DFT results

CaRuPb2O6 in R3, R3 order with 43% unlike pairs by r²SCAN -> cell volume per atom 13.9 Å^3/atom
Zr$_3$O in No. 167, +1.5% uniaxial strain parallel to [11$\bar{2}$0] by PET-OMat-S (machine-learned potential) -> cell volume per atom 18.1 Å^3/atom [observed: unstrained Zr3O (R-3c): volume 17.83 Å³/atom (diffraction)]
MgCdGe$_2$O$_4$ in No. 25 by rev-vdW-DF2 -> cell volume per atom 14.8 Å^3/atom
TaFe$_4$Zn in No. 216 by HISS (remark: doubtful) -> cell volume per atom 14.0 Å^3/atom
W$_4$Te$_3$ in No. 166 by r2SCAN+D3(BJ) -> cell volume per atom 19.8 Å^3/atom
CeZnIn in No. 194, biaxially strained by +1.5% in the (11$\bar{2}$0) plane by GGA-PBEsol -> cell volume per atom 22.9 Å^3/atom
TaAl$_2$ in No. 181 by r²SCAN -> cell volume per atom 16.6 Å^3/atom
Cd$_4$SnO$_5$ in No. 79 by SOGGA -> cell volume per atom 13.4 Å^3/atom
GeNiSi in No. 62 by r²SCAN -> cell volume per atom 14.1 Å^3/atom
V$_{10}$Ru in No. 12, biaxially strained by +1% in the (001) plane by HSE -> cell volume per atom 13.1 Å^3/atom
C16H8Se3 in P212121 by SevenNet-l3i5+D3(BJ) (machine-learned potential) -> cell volume per atom 11.1 Å^3/atom
NpSi$_2$ in No. 15, biaxially strained by +2% in the (010) plane by PET-OMat-S (machine-learned potential) -> cell volume per atom 18.7 Å^3/atom
Cd3MgSe4 in R3m by HSE -> cell volume per atom 28.3 Å^3/atom
Pb3SnSeTe2S in Pmm2, Pmm2 order with 46% unlike pairs by GGA-PBEsol -> cell volume per atom 29.8 Å^3/atom
RbLaAs in Imm2 by r²SCAN -> cell volume per atom 33.8 Å^3/atom
V$_4$ZrS$_{10}$ in No. 164, biaxially strained by -3% in the (0001) plane by r2SCAN+rVV10 -> cell volume per atom 17.8 Å^3/atom
MnTe in F-43m, -0.75% biaxial strain in the (111) plane by GGA-PBEsol -> cell volume per atom 30.2 Å^3/atom [observed: unstrained MnTe (P63/mmc): volume 25.25 Å³/atom (diffraction)]
Au2InGa2 in P63/mmc by optB86b-vdW -> cell volume per atom 20.4 Å^3/atom
MgIn3 in Pm-3m by SevenNet-l3i5 (machine-learned potential) -> cell volume per atom 25.5 Å^3/atom
C$_6$NH$_6$Br$_3$ in No. 11, biaxially strained by -1% in the (001) plane by r2SCAN+D3(BJ) -> cell volume per atom 13.5 Å^3/atom [observed: unstrained C6NH6Br3 (P21/m): volume 14.00 Å³/atom (133 K, diffraction)]
C10H24Cu2N4O8 in P-1, at 2 GPa by HSE06+D3(BJ) (remark: not the ground state) -> cell volume per atom 7.7 Å^3/atom [observed: C10H24Cu2N4O8 (P-1) at ambient pressure: volume 8.57 Å³/atom (123 K, diffraction)]
B$_4$NP$_2$As in No. 25 by HSE06+D3(BJ) -> cell volume per atom 14.0 Å^3/atom
KScTe2 in P63/mmc by DFT-LDA -> cell volume per atom 30.2 Å^3/atom
cinnabar-type HgSe, at 2 gigapascals by rev-vdW-DF2 -> cell volume per atom 25.0 Å^3/atom [observed: HgSe (F-43m) at ambient pressure: volume 28.15 Å³/atom (diffraction)]
BaMn$_2$F$_6$ in No. 162, parallel spins by mBEEF -> cell volume per atom 16.8 Å^3/atom
ordered W$_{0.75}$Mo$_{0.25}$Si$_2$ in No. 65, biaxially strained by +3.6% in the (010) plane by GGA-PBEsol -> cell volume per atom 14.2 Å^3/atom
CsNbS$_2$ in No. 187 by r2SCANh+SOC -> cell volume per atom 22.4 Å^3/atom
Mo$_3$S$_2$Se$_4$ in No. 8, biaxially strained by +1.5% in the (001) plane by PET-OMat-S+D3(BJ) (machine-learned potential) -> cell volume per atom 19.3 Å^3/atom
Ni$_9$SbSn$_2$ in No. 123 by MACE-MPA-0 (machine-learned potential) -> cell volume per atom 12.9 Å^3/atom
Ni$_3$In$_2$Bi in No. 191 by GGA-PBEsol -> cell volume per atom 17.3 Å^3/atom
C$_4$N$_5$S$_3$ in No. 2, +1% uniaxial strain parallel to [010] by rVV10 -> cell volume per atom 13.6 Å^3/atom [observed: unstrained C4N5S3 (P-1): volume 14.26 Å³/atom (293 K, diffraction)]
Hf3TaS5Te3 in P3m1 by r2SCAN+rVV10 -> cell volume per atom 24.5 Å^3/atom